DFT results

## SnGe3Se2Te2 (Pm)
r2SCAN+rVV10 results
electron effective mass: 0.24 m_e

## Sn2GeSi5 (Cmm2)
r2SCAN results
theoretical smallest direct gap: 0.397 eV

## Pb6SSe2Te3 (C2)
HSE06 results
theoretical smallest direct gap: 1.038 eV

## ClCsO3 (Pmn21, no. 31), +4.5% isotropic strain within the (100) plane
PBE results
lattice constant a: 6.350 Å
lattice constant b: 4.921 Å
lattice constant c: 7.210 Å
density: 3.189 g/cm³
mean distance to the nearest neighbour: 1.857 Å
shortest distance from Cl to its first shell of neighbours: 1.509 Å
expt.: unstrained ClCsO3 (R3m): density = 3.57 g/cm³

## L10 FeNi, -2% isotropic strain within the (001) plane
PBEsol results
volume: 11 Å³/atom
expt.: unstrained FeNi (P4/mmm): volume = 11.49 Å³/atom (diffraction)

## TaNbC2 (P-6m2)
PET-MAD-S 1.6 (machine-learned potential) results
elastic constant C44: 28.87 GPa

## ordered CaSn0.5Ge0.5F4 (P4mm, no. 99), under 3 GPa
HSE06 results
theoretical band gap: 4.6 eV

## Tl2CO (P3m1)
SevenNet-l3i5 (machine-learned potential) results
lowest optical phonon at the zone centre (negative if imaginary): 45.02 cm⁻¹

## LaTaO4 (P2/c), -0.5% uniaxial strain along [001]
PET-OMat-S (machine-learned potential) results
volume: 14 Å³/atom
expt.: unstrained LaTaO4 (Cmc21): volume = 13.61 Å³/atom (diffraction)

## ordered Hf0.5Ti0.5N (P-3m1, no. 164), in the unit cell of HfMoN2
PBEsol results
density of states within about 0.2 eV of the Fermi level: 0.532 states/eV per atom
mean Fermi velocity: 4.242 10⁵ m/s

## N2ScY (P4/mmm, no. 123)
PBE results
bulk modulus: 174 GPa

## MoSSe (P-6m2, no. 187)
PBE+D3(BJ) results
volume: 18 Å³/atom

## ordered W0.75Mo0.25Si2 (C2/m, no. 12), under 10 GPa
revTPSS results
theoretical band gap: 0.0 eV

## HfNbN2 (Cm), +2% biaxial strain in the (001) plane, other dimensions held
PBEsol results
density of states within about 0.4 eV of the Fermi level: 0.357 states/eV per atom
energy relative to the unstrained cell: 19.54 meV/atom
mean in-plane stress, positive in tension: 13.80 GPa

## CCoPd4 (P21/c, no. 14)
PBE results
largest spin moment on one atom: 1.300 μB

## PbBi2Se4, sheet, +2% uniaxial strain in its plane, at right angles to a shortest lattice vector
WC results
theoretical band gap: 0.8 eV

## NY (P63/mmc, no. 194)
GW (G₀W₀@LDA) results
theoretical band gap: 1.7 eV
expt.: NY (Fm-3m): band gap = 1.5 eV

## WMoS4, sheet
HSE06 results
theoretical smallest direct gap: 2.364 eV

## F4FeLi (I41/amd, no. 141)
PBE results
remark: not the ground state
volume: 12 Å³/atom

## B1 LaSe
LDA results
remark: without LO-TO splitting
highest zone-center phonon: 193 cm-1

## ordered In0.5Al0.5P (P3m1, no. 156), +1% isotropic strain within the (11-20) plane
PBEsol results
static dielectric constant: 12

## NbO6Pb2Sc (Pmm2, no. 25)
PBEsol results
remark: doubtful
hole mass (harmonic mean over directions): 0.544 m_e

## TaW2S5Se, sheet
rSCAN results
remark: doubtful
work function: 5.8 eV

## Ni2P2Y (I4/mmm, no. 139)
PBE results
volume: 14 Å³/atom

## As2Ga3Sb (P3m1, no. 156)
PET-OMAD-S (machine-learned potential) results
lowest optical phonon at the zone centre (negative if imaginary): 46.78 cm⁻¹

## AlLa2O6Sc (R-3, no. 148), +2% isotropic strain within the (0001) plane
PBEsol results
volume: 12 Å³/atom

## PtSiTi (F-43m, no. 216), -1% strain applied along the [001] axis
RPBE results
energy relative to the unstrained cell: 0.671 meV/atom
uniaxial stress, positive in tension: -1.236 GPa

## ZrCuPb2 (P4/nmm)
PBE results
volume: 22 Å³/atom

## ordered Ga0.2Al0.8P (Cm, no. 8), +2% isotropic strain within the (001) plane
PBEsol results
lattice constant a: 13.07 Å
lattice constant b: 3.942 Å
lattice constant c: 9.449 Å
density: 2.645 g/cm³
mean distance to the nearest neighbour: 2.376 Å
shortest distance from Al to its first shell of neighbours: 2.375 Å

## 2H-SiC (P63mc), +2% biaxial strain in the (0001) plane, other dimensions held
PBEsol results
energy relative to the unstrained cell: 15.03 meV/atom
mean in-plane stress, positive in tension: 11.22 GPa

## TaPt3 (Pmmn), -3% biaxial strain in the (001) plane
PET-OMat-S (machine-learned potential) results
volume: 15 Å³/atom
expt.: unstrained TaPt3 (Pmmn): volume = 15.39 Å³/atom (diffraction)

## MgMnTe2 (Cm, no. 8), +2.25% strain applied along the [001] axis
PBEsol results
magnetic moment: 0.0 μB/atom